Formula; Symmetry; Case; Functional; Remark; Calculated bandgap [eV]; measured
MgZnSSe; No. 156; +0.8% [0001] uniaxial strain; PBEsol0; -; 3.6; -
Pt2Ru2GeSi3; Pm; on the lattice of Pt2Ni2GeSi3; WC; -; 0.0; -
SnWN2Se2; No. 99; -; r²SCAN; -; 0.0; -
germanium difluoride (GeF2); No. 62; -; HSE; -; 5.1; -
Sb5AlAs6; No. 115; under 6 GPa pressure; MS2; -; 0.0; -
Sn9Si7; No. 35; -1.6% (001) biaxial strain; DFT-LDA; -; 0.0; -
SnSi3; No. 166; -; r²SCAN; doubtful: so small a gap may close between the k-points; 0.0; -
sinoite (disilicon dinitride oxide); -; -1.6% (001) biaxial strain; GGA-PBEsol; -; 5.2; -
BaPtSn; No. 187; -; GGA-PBEsol; -; 0.0; -
AlGaO3; No. 8; -; HSE06@PBE; -; 5.0; AlGaO3 (alloy, R-3c): band gap = 6.45 eV (film, XPS energy-loss onset)
Tl2N2O3S3; No. 6; lattice parameters set to Cs2N2O3S3 values; HSE06@PBE; -; 1.7; -
NaAlPb; No. 129; -; GGA-PBE; -; 0.0; -
rock-salt calcium sulfide; -; -; GW (G₀W₀@LDA); -; 4.2; band gap = 4.52 eV (cubic, single crystal, indirect, optical absorption)
zirconium silicate (ZrSiO4); No. 115; -; GGA-PBEsol; -; 2.1; ZrSiO4 (I41/amd): band gap = 7.1 eV (estimate from synchrotron-excited luminescence spectra)
GeSiO4; No. 173; -; r²SCANh; -; 5.9; -
In2AlSbAs2; No. 119; -2% (001) biaxial strain; PBE0; -; 1.0; -